First-principles data

According to PBE, orthorhombic Rb2MnS2 (Ibam) has a volume of 30 Å³ per atom. As measured, it has a volume of 29.44 Å³/atom (diffraction).